First-principles data

Q: What does r²SCAN give for the (0 1 0) facet of Ir2 Ru1 (Immm, #71)?
A: The work function Φ is 4.83 eV.

Task: estimate the r²SCAN result for the (001) surface of LiMnTiO4 (P4322) (remark: may be polar).
Answer: γ_surf 0.90 J m⁻²

Q: What does AMSET without the carriers' screening of phonons (r2SCAN's bands fitted to HSE06's, with spin-orbit coupling) give for CdSnO3 (Pnma)?
A: The electron mobility at 900 K (AMSET) is 20 cm²/(V s), the peak n-type thermoelectric power factor S²σ at 900 K from AMSET is 2.3 μW/(cm K²), the AMSET thermopower at n = 10¹⁹ cm⁻³ and T = 900 K is -236 μV/K, the maximum n-type thermoelectric figure of merit at 900 K for an assumed κL is 0.17, the AMSET electron mobility along the second-best axis at 900 K is 20 cm²/(V s) and the electron POP scattering rate at 900 K (undoped crystal) is 379.6 per ps.

Q: What does PBEsol with the coupling to phonons give for La2 Li3 Ni2 (Cmmm, #65)?
A: The Sommerfeld constant γ is 17.73 mJ/(mol K²).

Task: estimate the r2SCAN with the coupling to phonons result for Ga3 Ge1 Sr4 (Pmm2, #25).
Answer: Sommerfeld constant from r2SCAN with any spin-orbit coupling correction included 19.59 mJ/(mol K²)

Q: What does GGA-PBEsol give for Ga1 Hf5 Sn3 (P63/mcm, #193)?
A: The ρ_calc is 12.05 g/cc, the formation energy with respect to competing phases is -58 meV atom⁻¹ and the DOS at EF is 0.58 per eV per atom.

Q: What does r²SCAN give for O2 Si1 (Fd-3m, #227)?
A: The bulk modulus is 158 GPa.
As measured, O2 Si1 (amorphous, fused silica) has a bulk modulus of 37 GPa (approximate value).

Task: estimate the DD-r2SCANH with spin-orbit coupling result for Cu1 Hg1 I1 Se1 (Pna21, #33).
Answer: difference between the lowest direct and fundamental band gaps (E_dir − Eg) in DD-r2SCANH 0.00 eV

Task: estimate the r²SCAN result for Mo3 Se4 (R-3, #148).
Answer: calculated energy gap 0.00 eV
In experiments on it, the band gap is 0 eV (Chevrel phase, a metal, no gap).

Q: What does r²SCAN give for Y3Pd20P6 (Fm-3m)?
A: The ρ_calc is 9.47 g/cc, the formation energy with respect to competing phases is -7 meV atom⁻¹, the energy of cohesion is 4.72 eV/atom and the DOS at EF is 0.43 per eV per atom.

Task: estimate the r²SCAN result for Mg5 Tl2 (Ibam, #72).
Answer: ρ_calc 5.48 g/cc, formation energy with respect to competing phases -5 meV atom⁻¹, energy of cohesion 1.88 eV/atom and DOS at EF 0.34 per eV per atom
In the lab, it shows a density of 5.43 g/cm³ (Mg5Ga2 type, powder, X-ray density).

Q: What does r²SCAN give for Ti5Sn2C3 (R-3m)?
A: The mean atomic volume is 13.9 Å3/atom.

Task: estimate the perturbation theory (r2SCAN) result for Bi2CdO2Se2 (P42/nmc).
Answer: ion-clamped dielectric constant passed to AMSET 9.2

Q: What does r²SCAN give for Na2Li2B2O5 (Cmcm)?
A: The total magnetic moment per atom is 0.00 μB per atom.

Q: What does r2SCAN0 give for Al2 B2 Ba1 O7 (R32, #155)?
A: The calculated energy gap is 7.45 eV.
Experimentally, it has an optical gap of 6.19 eV.

Q: What does r²SCAN give for Ca1 Rh1 (Cmcm, #63)?
A: The mean atomic volume is 20.5 Å3/atom.

Task: estimate the Boltzmann equation in r2SCAN+U result for Mg3 Ni1 O4 (Pm-3m, #221).
Answer: coherence fraction κC/κL at 600 K (r2SCAN+U, BTE) 4.90 % and mean phonon Γ/ω at 600 K (r2SCAN+U BTE) 2.31 %

Q: What does r²SCAN give for CaZnGa (Imm2)?
A: The λep⟨(ħω)²⟩ in r²SCAN, including any correction for spin–orbit coupling is 86 meV² and the logarithmic average phonon frequency ω_log is 13.6 meV.

Task: estimate the r2SCAN+D4 result for TiSe5 (Cmcm).
Answer: luminous transmittance in daylight (10 nm film) 38 %, width of the hyperbolic energy window 0.00 eV, CIELAB chroma C*ab 9, CIELAB L* 73, redness (a*) 3 and CIE b* 8

Task: estimate the anisotropic Eliashberg theory in r2SCAN result for S4 Sc6 Zn1 (C2/m, #12) (spin-orbit: if heavy).
Answer: r2SCAN superconducting critical temperature from the anisotropic Eliashberg equations with any spin–orbit coupling (SOC) correction applied 0.0 K

Task: estimate the HSE result for Ag2 Cd1 S3 Se1 Si1 (Pc, #7).
Answer: calculated minimum direct energy gap 2.40 eV

Task: estimate the HSE result for MgNb2O6 (Pnma).
Answer: mean atomic volume 11.5 Å3/atom
In experiments on MgNb2O6 (Pbcn), the volume is 11.31 Å³/atom (diffraction).

Q: What does r²SCAN give for B2 TbSb?
A: The plasma frequency anisotropy ωp,mid/ωp,max along the principal axes is 1, the α_sol (flat surface) is 49 %, the luminous transmittance in daylight (10 nm film) is 36 %, the LSPR quality factor −ε′/ε″ (λ = 633 nm) is 0.00, the optical reflectivity at a wavelength of 633 nm is 30 % and the polarization-dependent reflectance difference (633 nm) is 0 points.

Q: What does Boltzmann equation in r2SCAN+rVV10 give for Cu1 In1 Te2 (I-42d, #122) (temperature: 300)?
A: The direction-averaged lattice thermal conductivity κL at 300 K from dispersion-corrected r2SCAN is 8.13 W/m-K, the r2SCAN BTE phonon thermal conductivity κph in the direction of poorest heat conduction at 300 K is 8.01 W/m-K, the κL anisotropy (max/min) at 300 K from the r²SCAN phonon BTE is 1.02, the average phonon linewidth-to-frequency ratio at 300 K from the Boltzmann transport equation with r2SCAN is 1.42 % and the relative coherence contribution to the lattice thermal conductivity at 300 K (BTE, r2SCAN) is 1.80 %.
In experiments on it, the thermal conductivity is 6.2 W/(m K) (295 K).

Task: estimate the Meep, on r2SCAN result for NpRu6Al5 (Cmmm).
Answer: dense L/S contrast of the mask 97.1 % and reticle-induced offset in best focus between two pitches 5.9 nm

Task: estimate the r2SCAN, for the best-conducting or the mean polarisation result for Cl2 H1 Sc2 (P-3m1, #164) (remark: above a zero of ε1 at 0.58 eV that is too damped to count).
Answer: ħω_p of the lowest plasmon (most conductive polarisation or polarisation average) 2.64 eV

Task: estimate the Boltzmann equation in r2SCAN, with O's mass set to 157 result for O1 V8 (P42/mnm, #136) (temperature: 300, mass of: O, mass: 157.0) (remark: without scattering by electrons; metallic, and in good metals electrons carry most of the heat; the lattice part leaves out scattering by electrons, so may be too high).
Answer: b-axis lattice thermal conductivity at 300 K (BTE, r2SCAN) with the atomic mass of one element changed 14.03 W/m-K and lattice thermal conductivity along the c axis at 300 K (BTE, r2SCAN, one element's mass modified) 27.23 W/m-K

Task: estimate the AMSET without the carriers' screening of phonons (r2SCAN's bands fitted to HSE06's, with spin-orbit coupling) result for PbSc2Te4 (C2/m).
Answer: relative contribution of polar optical phonons to electron scattering in the pure crystal at 300 K 98 %, thermoelectric power factor (PF) anisotropy ratio, best/worst axis, with electron doping optimised for the best axis (AMSET, T = 300 K) 2.2, AMSET power factor at 300 K and optimal electron doping along the most favourable axis 15.4 μW/(cm K²), electrical conductivity at an electron concentration of 10¹⁹ cm⁻³ and 300 K (AMSET) 103 S/cm and μn from AMSET at 300 K and 10¹⁹ electrons/cm³ 65 cm²/(V s)

Q: What does r2SCAN+U+rVV10 give for Cs2MnCl4 (I4/mmm)?
A: The mean atomic volume is 31.3 Å3/atom.

Q: What does r2SCAN+rVV10 give for YPd5Al2 (I4/mmm)?
A: The ρ_calc is 9.02 g/cc, the formation energy with respect to competing phases is -38 meV atom⁻¹, the energy of cohesion is 5.21 eV/atom and the DOS at EF is 0.23 per eV per atom.

Task: estimate the r²SCAN result for the (0 0 1) facet of orthorhombic SrRuO3.
Answer: work function Φ 4.32 eV
Measurements on SrRuO3 (perovskite, Pnma) find a work function of 5.2 eV.

Task: estimate the a learned potential, harmonic, on a structure that the potential relaxed and DFT didn't result for Au2 Si2 Y5 (Cmce, #64).
Answer: MLIP-predicted lowest ω_opt(Γ) (< 0 if imaginary) 46 cm^-1, MLIP highest zone-center phonon frequency without the non-analytical correction 301 cm^-1, phonon ω_min over cell-doubling q (ML potential, < 0 if imaginary) -12 cm^-1, wavenumber of the largest imaginary mode from a machine-learned force field (written as negative, 0 if absent) -12 cm^-1 and upper limit of the phonon spectrum predicted by an ML potential 302 cm^-1